trigonal Se (P3221); MACE-MPA-0+D3(BJ) (machine-learned potential) (remark: doubtful: it relaxed to a cell whose proportions differ from the given one's by over 8%; without LO-TO splitting); highest zone-center phonon frequency: 206 cm-1; vs measured: highest zone-centre phonon = 237 cm⁻¹ (trigonal selenium, single crystal, A1, Raman)
Mg5CdO6 (C2/m); MS2; volume: 10.0 Å³/atom
Fe₃C (Pnma, orthorhombic), ε_biax = -0.8% in the (001) plane; PET-OMat-S (machine-learned potential); volume: 9.3 Å³/atom; vs measured: unstrained Fe3C (Pnma): volume = 9.71 Å³/atom (diffraction)
ideal β-cristobalite GeO2 (Fd-3m), +2% biaxial strain in the (110) plane, other dimensions held; AM05; energy relative to the unstrained cell: 12.50 meV/atom; mean in-plane stress, positive in tension: 4.428 GPa
Sb₂IrCoO₆ (P4mm, tetragonal); rev-vdW-DF2; density: 7.784 g/cm³; mean distance to the nearest neighbour: 2.026 Å; lattice constant a: 3.824 Å; lattice constant c: 8.619 Å; mean distance from the Sb site to its 4 nearest neighbours: 2.299 Å
rock-salt ScAs (Fm3̄m, cubic), ε_biax = +1% in the (001) plane; DFT (LDA); volume: 19.5 Å³/atom; vs measured: unstrained ScAs (Fm-3m): volume = 20.39 Å³/atom (diffraction)
Ca4Nb2O9 (P-3m1); MACE-MPA-0 (machine-learned potential); volume: 14.8 Å³/atom
Sc₂GaAlN₄ (Imm2, orthorhombic); PBE0; calculated smallest direct gap: 2.588 eV
As₂Sb₂STe₅, 2D sheet; optB88-vdW (remark: doubtful); electron affinity: 5.18 eV
BAlSb2 (P-4m2), +2.4% uniaxial strain along [110], other dimensions held; MACE-MPA-0 (machine-learned potential); energy relative to the unstrained cell: 3.476 meV/atom; uniaxial stress, positive in tension: 1.942 GPa
MgZnPt₆O₈ (Pm3̄, cubic); LDA (VWN); calculated band gap: 0.00 eV
Hf₂TiS₆, 2D sheet, ε_biax = -0.75% in plane; DFT-PBEsol; mean distance to the nearest neighbour: 2.462 Å; height between the outermost atoms: 2.978 Å; shortest distance from Ti to its first shell of neighbours: 2.417 Å; longest distance from Ti to its first shell of neighbours: 2.435 Å